Calculated properties

According to DFT (PBEsol), Bi1 Fe1 K1 La1 O6 in F-43m has a maximum atom-resolved spin moment of 2.438 μB.

According to r2SCAN meta-GGA, La1 Li1 O4 V1 in P4/nmm has a maximum atom-resolved spin moment of 0.940 μB.

At the DFT (PBE) level, Pd5Ni3Cu2C2 in F-43m shows a maximum atom-resolved spin moment of 0.600 μB.

According to r2SCAN meta-GGA, Ni1 O6 Rb4 V2 in C2/m has a maximum atom-resolved spin moment of 1.660 μB.

According to revPBE, a two-dimensional (2D) nanosheet of S1 Se1 V1 has a maximum atom-resolved spin moment of 0.852 μB.

At the DFT-LDA level, As1 Ba1 Co2 O8 P1 in R3 shows a maximum atom-resolved spin moment of 2.554 μB.

At the DFT (PBEsol) level, SrMn2As2 in P-3m1 (spins alternating (11-20) planes) shows a maximum atom-resolved spin moment of 3.579 μB. Experiment gives SrMn2As2 (trigonal CaAl2Si2-type, P-3m1) an ordered moment of 3.6 μB (for Mn, neutron diffraction).

According to PBE+U, Li2EuSiO4 in P3121 has a maximum atom-resolved spin moment of 6.740 μB.

According to rev-vdW-DF2, Br2 Hf1 Mn1 O2 in Pmm2 has a maximum atom-resolved spin moment of 4.350 μB.

At the PBE+U level, Eu2Ni5C3 in P4/mbm shows a maximum atom-resolved spin moment of 6.690 μB.

According to r2SCAN meta-GGA, K2 Mn9 O19 in C2/m has a maximum atom-resolved spin moment of 3.150 μB.

At the DFT (PBE) level, Li8 O6 V1 in R-3 shows a maximum atom-resolved spin moment of 0.968 μB.

At the PBE+U level, Cs2Fe2Ta4O13 in C2/m shows a maximum atom-resolved spin moment of 3.750 μB.

At the PBE+U level, As1 Co1 O7 Y2 in Imma shows a maximum atom-resolved spin moment of 3.060 μB.

At the DFT (PBE) level, CrFeO3 in R32 shows a maximum atom-resolved spin moment of 3.463 μB.

At the DFT (PBEsol) level, Chevrel-phase NdMo6Se8 shows a maximum atom-resolved spin moment of 3.113 μB.